At the AM05 level, BaCa4Cd in P4/mmm (remark: without LO-TO splitting) shows a maximum zone-center phonon frequency (no LO-TO splitting) of 176 cm-1.

At the DFT-PBEsol level, Ca3PdAs4 in Immm (at the lattice parameters of Sr3PdAs4) (remark: without LO-TO splitting) shows a maximum zone-center phonon frequency (no LO-TO splitting) of 224 cm-1.

At the rev-vdW-DF2 level, 1T-TaTe2 in P-3m1 (remark: without LO-TO splitting) shows a maximum zone-center phonon frequency (no LO-TO splitting) of 210 cm-1.

According to DFT-PBEsol, Mg3Sn3S4Se2 in P3m1 (remark: without LO-TO splitting) has a maximum zone-center phonon frequency (no LO-TO splitting) of 329 cm-1.

At the DFT-PBEsol level, Ga2AlP3 in I-4m2 (at p = 6 GPa) (remark: without LO-TO splitting) shows a maximum zone-center phonon frequency (no LO-TO splitting) of 475 cm-1.

At the PET-MAD-S 1.6 (machine-learned potential) level, Ba2CaNbO6 in C2/m (uniaxial strain ∥ [100]: -4.5%, transverse dimensions constant) (remark: without LO-TO splitting) shows a maximum zone-center phonon frequency (no LO-TO splitting) of 791 cm-1.

According to DFT-r2SCAN, Zr4Ta4HgAu3 in I4mm (remark: without LO-TO splitting) has a maximum zone-center phonon frequency (no LO-TO splitting) of 197 cm-1.

According to DFT-r2SCAN, CoCu in Amm2 (remark: without LO-TO splitting) has a maximum zone-center phonon frequency (no LO-TO splitting) of 275 cm-1.

At the PET-OMAD-S (machine-learned potential) level, CaY4 in I4/m (remark: without LO-TO splitting) shows a maximum zone-center phonon frequency (no LO-TO splitting) of 164 cm-1.

According to DFT-HSE06, K2NaCuF6 in Fm-3m (remark: without LO-TO splitting) has a maximum zone-center phonon frequency (no LO-TO splitting) of 530 cm-1.

At the DFT-PBEsol level, Hf4SbC2As in P-6m2 (remark: without LO-TO splitting) shows a maximum zone-center phonon frequency (no LO-TO splitting) of 567 cm-1.

At the MACE-MPA-0 (machine-learned potential) level, ZrNi6Al in P4/mmm (+1.5% biaxial strain in the (110) plane) (remark: without LO-TO splitting) shows a maximum zone-center phonon frequency (no LO-TO splitting) of 273 cm-1.

At the DFT-r2SCAN level, SrCa2NSb in P4/mmm (remark: without LO-TO splitting) shows a maximum zone-center phonon frequency (no LO-TO splitting) of 324 cm-1.

At the HSE12s level, GeTaSi2C3Sn in Cm (remark: without LO-TO splitting) shows a maximum zone-center phonon frequency (no LO-TO splitting) of 799 cm-1.

At the DFT-r2SCAN level, In4Pd4BiSb3 in P-43m (remark: without LO-TO splitting) shows a maximum zone-center phonon frequency (no LO-TO splitting) of 161 cm-1.

At the SevenNet-0 (machine-learned potential) level, PtNiGeSi in Pmm2 (at p = 2.5 GPa) (remark: without LO-TO splitting) shows a maximum zone-center phonon frequency (no LO-TO splitting) of 409 cm-1.

At the DFT-PBEsol level, ZrPtPd2 in Cmcm (remark: without LO-TO splitting) shows a maximum zone-center phonon frequency (no LO-TO splitting) of 208 cm-1.

According to PET-OMat-S (machine-learned potential), FeAl in Imma ((001)-plane biaxial strain: +1%) (remark: without LO-TO splitting) has a maximum zone-center phonon frequency (no LO-TO splitting) of 371 cm-1.

According to DFT-PBEsol, Ga2AlB3N2As4 in Cm (remark: without LO-TO splitting) has a maximum zone-center phonon frequency (no LO-TO splitting) of 920 cm-1.

In experiments on BiFeO3 (R3c), the highest zone-centre phonon is 598.84 cm⁻¹ (R3c, E mode, highest Raman-active mode). At the DFT-PBEsol level, rhombohedral BiFeO3 in R3c (remark: without LO-TO splitting) shows a maximum zone-center phonon frequency (no LO-TO splitting) of 562 cm-1.

According to DFT-PBEsol, Co3PtN in Pm-3m (remark: without LO-TO splitting) has a maximum zone-center phonon frequency (no LO-TO splitting) of 571 cm-1.

At the DFT-PBEsol level, ZrRhPtPd in Pmmm (remark: without LO-TO splitting) shows a maximum zone-center phonon frequency (no LO-TO splitting) of 209 cm-1.

At the DFT-r2SCAN level, TiSe in P63/mmc (uniaxial [0001] strain of +0.5%) (remark: without LO-TO splitting) shows a maximum zone-center phonon frequency (no LO-TO splitting) of 262 cm-1.

According to DFT-HSE06, MoRh2 in P63/mmc (remark: without LO-TO splitting) has a maximum zone-center phonon frequency (no LO-TO splitting) of 226 cm-1.

According to SevenNet-0+D3(BJ) (machine-learned potential), LuSeCl in F-43m (remark: without LO-TO splitting) has a maximum zone-center phonon frequency (no LO-TO splitting) of 194 cm-1.

At the DFT-r2SCAN level, Ag2AcLaSe4 in P2/m (remark: without LO-TO splitting) shows a maximum zone-center phonon frequency (no LO-TO splitting) of 165 cm-1.

At the DFT-r2SCAN level, Nb2CuCS2 in P3m1 (at 10 GPa) (remark: without LO-TO splitting) shows a maximum zone-center phonon frequency (no LO-TO splitting) of 661 cm-1.

According to PET-OMat-S (machine-learned potential), Pt2Pd2Mg in Immm (remark: without LO-TO splitting) has a maximum zone-center phonon frequency (no LO-TO splitting) of 271 cm-1.

At the DFT-PBEsol level, Pt5Au in P4/mmm ((001)-plane biaxial strain: -2.4%) (remark: without LO-TO splitting) shows a maximum zone-center phonon frequency (no LO-TO splitting) of 186 cm-1.

When unstrained In0.6Ga0.4As (alloy, F-43m) is measured, the highest zone-centre phonon is 255 cm⁻¹ (far-infrared reflectivity). At the SevenNet-l3i5 (machine-learned potential) level, In3Ga2As5 in R3m ((0001)-plane biaxial strain: +3%) (remark: without LO-TO splitting) shows a maximum zone-center phonon frequency (no LO-TO splitting) of 222 cm-1.

According to MACE-MPA-0 (machine-learned potential), Sc3Pd2Cu in P4/mmm (remark: without LO-TO splitting) has a maximum zone-center phonon frequency (no LO-TO splitting) of 185 cm-1.

At the rVV10 level, TlGaSSe in C2/m (uniaxial [100] strain of +1.5%) (remark: without LO-TO splitting) shows a maximum zone-center phonon frequency (no LO-TO splitting) of 275 cm-1.